Simulation summary

Formula & Symmetry & Theory & Remark & Volume per atom [A^3/atom] & measured \\
\hline
cubic Ta-Pd-Pt compound Ta$_{6}$PdPt & Pm-3, no. 200 & EAM (force field) & - & 18.2 & - \\
rhombohedral manganese germanide Mn$_{3}$Ge & R-3m, no. 166 & PET-OMat-S (machine-learned potential) & - & 12.2 & - \\
In2AlN2P & Imm2 & PBEsol & - & 14.1 & - \\
orthorhombic GeS & Pnma, no. 62 & LDA & - & 19.1 & volume = 20.54 Å³/atom (diffraction) \\
monoclinic copper cobalt tin sulfide Cu$_{4}$CoSn$_{2}$S$_{7}$ & C2, no. 5 & PET-OMat-S+D3(BJ) (machine-learned potential) & not the ground state & 19.3 & - \\
monoclinic In$_{5}$AlP$_{4}$Sb$_{2}$ & Cm, no. 8 & PBEsol & - & 27.4 & - \\
orthorhombic hafnium zirconium oxide HfZrO & Cmmm, no. 65 & HSE06 & - & 15.7 & - \\
tetragonal Y-Au-Al compound Y$_{3}$Au$_{2}$Al & P4/mmm, no. 123 & mBEEF & - & 23.2 & - \\
Zr4PtSi & P4/mcc & r2SCAN+SOC & - & 19.9 & - \\
trigonal potassium silver rhenium chloride KAgReCl$_{6}$ & P312, no. 149 & r²SCAN & - & 28.9 & - \\
TiSbSe4 & C2/m & r2SCAN+D3(BJ) & - & 24.5 & - \\
orthorhombic Ta-Mo compound Ta$_{3}$Mo & Immm, no. 71 & EAM (force field) & - & 17.4 & - \\